- EuRhSi3 [I4mm]: r2SCAN+U TN 29 K, mean-field ordering temperature 33 K, paramagnetic Curie temperature θp -23 K, magnon bandwidth W 3.4 meV; vs experimental value: Néel temperature = 48 K (for Eu, roughly, of the Eu moments, the upper of two close magnetic transitions, from the magnetic susceptibility, on a single crystal)
- Y2RuAuC [P4/mmm], 197Au Mössbauer spectrum: DFT-r2SCAN electric quadrupole splitting at the gold nucleus 0.28 mm/s, Au-site Vzz 2.66 ×10²¹ V/m², ηQ(Au) 0.00
- Cu2MnGaTe4 [I-42m]: r2SCAN with spin–orbit coupling anisotropy constant K 0.057 MJ/m³, magnetocrystalline anisotropy (MCA) 0.077 meV per magnetic atom
- Nb3TeCl7 [P-3m1]: r2SCAN with spin–orbit coupling (remark: The undoped crystal's own electrons and holes change the coefficient by 10 μV/K or more up to 10¹⁸ per cm³ at 600 K and up to 10²⁰ at 900 K, and the second set's often at heavier doping and lower temperature too. Those values, of which some even have their sign reversed, hang on the gap, and on giving electrons and holes the same relaxation time. r2SCAN usually makes a gap too narrow. HSE06 gives these bands a gap of 1.57 eV; The holes are so heavy that they may hop rather than move in bands, which the calculation assumes) thermoelectric power of the undoped crystal parallel to the c axis at 900 K -90 μV/K